First-principles data

crystal; space group; case; functional; remark; result; experiment
tetragonal platinum silicide (PtSi); #129; -; PET-OMat-S (machine-learned potential); without LO-TO splitting; highest-frequency Γ mode without LO–TO splitting 373 1/cm; -
rhombohedral bismuth gallium oxide (BiGaO₃); #161; in the unit cell of BiAlO₃; r2SCAN; -; "mean nearest-neighbour distance 1.988 Å; ⟨d⟩ from the Ga site to its 6 NNs 1.945 Å"; -
rhombohedral potassium barium molybdenum oxide (K₂BaMo₂O₈); #166; [1-100] axis strained uniaxially by +1%; MACE-MPA-0+D3(BJ) (machine-learned potential); -; volume per atom 17.9 Å3/atom; -
cubic vanadium rhodium antimonide (VRhSb); #216; -; r2SCAN; -; volume per atom 18.4 Å3/atom; -
rhombohedral rubidium lutetium indium iodide (RbLuIn₂I₆); #146; -; MACE-MPA-0 (machine-learned potential); -; formation energy per atom -1.19 eV/atom; -
trigonal potassium sodium copper selenide (KNaCu₂Se₂); #164; ε_biax = -1% in the (0001) plane; HSE06; without LO-TO splitting; highest-frequency Γ mode without LO–TO splitting 206 1/cm; -
trigonal calcium chloride (CaCl₂); #164; -; LDA; -; volume per atom 25.5 Å3/atom; CaCl2 (Pnnm): volume 28.09 Å³/atom (diffraction)
In2GaP3; P3m1; -0.75% biaxial strain in the (0001) plane; GW (G₀W₀@PBE); -; calculated bandgap 1.15 eV; -
tetragonal Sc-Mn-Pt compound ScMnPt₂; #139; in the unit cell of TiMnPt₂; HSE06; without LO-TO splitting; highest-frequency Γ mode without LO–TO splitting 312 1/cm; -
ZrSi; Fm-3m; -; PBEsol; -; electrical resistivity at 300 K 33.2 micro-ohm cm; ZrSi (phase not stated): resistivity 49.4 μΩ cm (293 K)
trigonal Ir-Pt-Al compound IrPt₂Al₂; #164; external pressure of 10 GPa; WC; -; calculated bandgap 0.00 eV; -
In4P2AsSb; P-4m2; -; GFN1-xTB (tight binding); -; volume per atom 28.7 Å3/atom; -
In2Si2O7; C2/m; -; evGW0@r2SCAN; -; calculated direct band gap 5.646 eV; -
monoclinic vanadium cadmium bromide (VCdBr₄); #12; -; r2SCAN+rVV10; -; "hole effective mass (harmonic mean over directions) 2.406 m0; maximum local spin moment 2.692 μ_B"; -
orthorhombic Nb-V-Cr compound Nb₃V₂Cr; #65; ε_biax = +1.2% in the (001) plane; LAK; -; calculated bandgap 0.00 eV; -
defect chalcopyrite Ga₂MnS₄; -; ε_biax = -1.5% in the (001) plane; PBEsol; -; "maximum local spin moment 4.074 μ_B; strain energy E_s 1.548 meV/atom; mean in-plane normal stress in the tension-positive convention -0.805 GPa"; -
monoclinic GeLi₂O₄Rb₂; #12; in the unit cell of Rb₂Li₂PbO₄; HSE06; -; calculated bandgap 3.40 eV; -
cubic zinc nitride (ZnN); #216; -; r2SCAN; -; "calculated density 5.697 g/cm3; mean nearest-neighbour distance 1.959 Å; unit cell dimension a 4.523 Å; ⟨d⟩ from the Zn site to its 4 NNs 1.959 Å"; -
monoclinic BrCl₄ITl₂Zr; #8; -; rSCAN; doubtful: it includes the strain energy of another functional's geometry; formation energy per atom -1.60 eV/atom; -
trigonal Hg₆S₅Te; #156; -; HSE06; -; calculated bandgap 0.00 eV; -
hexagonal titanium silicide (Ti₂Si); #189; -; rSCAN; -; D(E) averaged from about 0.2 eV below to about 0.2 eV above E_F 0.512 states/eV per atom; -
ZrPd2Au; I4/mmm; at 20 GPa; WC; -; "D(E) averaged from about 0.2 eV below to about 0.2 eV above E_F 0.303 states/eV per atom; average Fermi velocity 6.187 10⁵ m/s"; -
CaIrGaSi; R3m; on the lattice of CaIrGaAl; r2SCAN; -; "mean nearest-neighbour distance 2.665 Å; ⟨d⟩ from the Si site to its 6 NNs 2.633 Å"; -
tetragonal CaLu₂NSb; #123; -; r2SCAN+SOC; -; formation energy per atom -1.11 eV/atom; -
orthorhombic Ge₂SeTe; #25; -; SCAN; -; volume per atom 24.9 Å3/atom; -
monoclinic Li₂STe₃Tl₂; #5; -; PBEsol; doubtful; "orientationally averaged electronic relative permittivity ε_r,∞ 10.25; polarization-averaged long-wavelength refractive index 3.202"; -
Rb2Zn2H4ClF; I4/mmm; -; rVV10; -; lowest optical phonon frequency at Γ (imaginary shown as negative) -1491 1/cm; -
monoclinic Ge₄PbS₂SnTe₄; #8; ε_biax = +1.5% in the (001) plane; PBEsol; without LO-TO splitting; highest-frequency Γ mode without LO–TO splitting 205 1/cm; -
tetragonal scandium yttrium nitride (Sc₄YN₅); #87; -; PET-OMAD-S (machine-learned potential); -; bulk modulus K 190 GPa; -
Ni2GeO4; Fd-3m; -1% biaxial strain in the (001) plane; PBEsol; -; calculated bandgap 0.59 eV; -
tetragonal Ag₄BrI₃; #121; -; r2SCAN; -; "lowest optical phonon frequency at Γ (imaginary shown as negative) 20.17 1/cm; orientationally averaged electronic relative permittivity ε_r,∞ 4.481; polarization-averaged long-wavelength refractive index 2.117"; -
rhombohedral strontium gold phosphide (Sr₂AuP); #166; -; PBEsol+D3; doubtful: it relaxed to a cell whose proportions differ from the given one's by over 8%; formation energy per atom -0.87 eV/atom; -